hafnium dioxide in Pca2₁ by PBEsol => lattice constant a 5.205 Å, lattice constant b 4.998 Å, lattice constant c 5.021 Å
niobium diboride in Cmmm by PBE => density of states within about 0.4 eV of the Fermi level 0.327 states/eV per atom
Si₂C₃ in C2/m, (0 0 1) face, t_film = 8.4 Å by PBEsol => work function 5.36 eV
gallium aluminum phosphide GaAl₂P₃ in Imm2 by MACE-MPA-0+D3(BJ) (machine-learned potential) => shear modulus (Hill average) 42.50 GPa, Young's modulus (Hill average) 111.1 GPa
Mn₂SbPSe₆ in R3, 2D sheet, 1L by r²SCAN+rVV10 => density of states within about 0.2 eV of the Fermi level 0.250 states/eV per atom, spin polarisation near the Fermi level 99.44 %, largest spin moment on one atom 3.977 μB
indium scandium nitride InSc₂N₃ in Immm by PET-MAD-S 1.6 (machine-learned potential) => volume 11.8 Å³/atom
yttrium scandium niobium oxide Y₂ScNbO₇ in Cm by PBE => lattice constant a 6.829 Å, lattice constant b 9.579 Å, lattice constant c 5.498 Å, density 4.018 g/cm³, mean distance to the nearest neighbour 1.979 Å, β of the conventional cell 100.6 °
ZrPbS₂F₂ in P4mm, 2D sheet, 1L by PBE+D3(BJ) => cleavage energy 0.69 J/m2
ordered Sr₀.₅Ca₀.₅O in P6̄m2, (112̄0) face, t_film = 8.5 Å by PBE (remark: doubtful: it includes the strain energy of another functional's geometry) => surface energy 1.07 J/m2
awaruite (FeNi₃), (1 1 1) face, t_film = 8.1 Å by r2SCAN => density of states within about 0.2 eV of the Fermi level 0.541 states/eV per atom, largest spin moment on one atom 3.188 μB
Ca-Ag compound CaAg in Cmcm, (0 0 1) face, t_film = 9.4 Å by r²SCAN+rVV10 => density of states within about 0.2 eV of the Fermi level 0.540 states/eV per atom
MgAgAs-type NiLuSb, (1 1 0) face, t_film = 10.9 Å by PBE (remark: doubtful: it includes the strain energy of another functional's geometry) => surface energy 1.31 J/m2
gallium aluminum oxide GaAlO₃ in P1̄, lead-for-aluminum substitution (Pb_{Al}), 1 out of 6 by PBE+D3(BJ) (remark: doubtful: it includes the strain energy of another functional's geometry) => substitution energy 6.64 eV
scandium indium gallium nitride Sc₃InGa₂N₆ in P3m1 by LDA => calculated band gap 1.33 eV
tellurium in Pm3̄m, (0 0 1) face, t_film = 19.2 Å by PBE => work function 4.68 eV; vs measured: Te (A8, P3121): work function 4.76 eV (photoelectric)
CoCu3 in Fm-3m by PBE => energy of formation 0.21 eV/atom
ScTeCl, silicon-for-scandium substitution (Si_{Sc}) in a sheet, 14.3% Si-doped, at an in-plane biaxial strain of +1% by PBEsol (remark: doubtful) => ionization energy 4.84 eV
Hf2VS4Se2 in Cm, sheet, 2 layers by PBE+D3(BJ) => density of states within about 0.2 eV of the Fermi level 0.482 states/eV per atom, spin polarisation near the Fermi level 86.41 %, largest spin moment on one atom 1.095 μB
hafnium germanide Hf₃Ge₂ in P4/mbm by PBEsol => volume 18.3 Å³/atom
GeSSe in P3m1 by PBE+D3(BJ) => volume 20.6 Å³/atom
zirconium(III) chloride in P6₃/mcm, hafnium-for-zirconium substitution (Hf_{Zr}), 25% Hf doping, +1.6% biaxial strain in the (0001) plane by optB88-vdW (remark: doubtful) => density of states within about 0.4 eV of the Fermi level 0.689 states/eV per atom
wurtzite zinc telluride in P6₃mc, (112̄0) face, t_film = 10.7 Å by LDA => electron affinity 3.64 eV; vs measured: ZnTe (F-43m): electron affinity 3.53 eV
GaAl2N3 in P63mc, neutral N vacancy (next to 1 Al and 3 Ga), 48-atom cell, from the pure elements by AM05 (remark: doubtful: it includes the strain energy of another functional's geometry) => defect formation energy 4.14 eV
ordered Sr₀.₇₅Ca₀.₂₅ in Pm3̄m by PBE => volume 51.4 Å³/atom
hafnium zirconium titanium nitride HfZrTiN₃ in Imm2, (0 1 0) face, t_film = 8.9 Å by PBE (remark: doubtful: it includes the strain energy of another functional's geometry) => surface energy 1.44 J/m2
cobalt nickel silicide CoNi₄Si₁₀ in Immm, zinc-for-nickel substitution (Zn_{Ni}) (site 2 of 2), 1 out of 8 by MACE-MPA-0 (machine-learned potential) => substitution energy 3.12 eV
titanium diantimonide in I4/mcm, (1 0 1) face, t_film = 6.5 Å by PBEsol => density of states within about 0.2 eV of the Fermi level 0.679 states/eV per atom
ordered Sc₀.₈In₀.₂N in C2/m, (1 0 0) face, t_film = 13.8 Å by PBEsol => surface energy 3.31 J/m2
Ru-Co-Al compound RuCoAl₂ in R3̄m, palladium-for-cobalt substitution (Pd_{Co}), 1 out of 8 by LDA => density of states within about 0.4 eV of the Fermi level 0.584 states/eV per atom
PtSSe in P2₁/m, phosphorus-for-selenium substitution (P_{Se}), doped with 25% phosphorus by PBE+D3(BJ) (remark: doubtful: the average over energy may be far from the value at the Fermi level itself, and can even change the other way) => density of states within about 0.4 eV of the Fermi level 0.201 states/eV per atom
ZrTi2Ga4 in I4/mmm, neutral Ga vacancy, 28-atom cell by r2SCAN => density of states within about 0.4 eV of the Fermi level 0.681 states/eV per atom
palladium indium antimonide Pd₂InSb in P4/mmm by PBEsol => lattice constant a 4.652 Å, lattice constant c 3.341 Å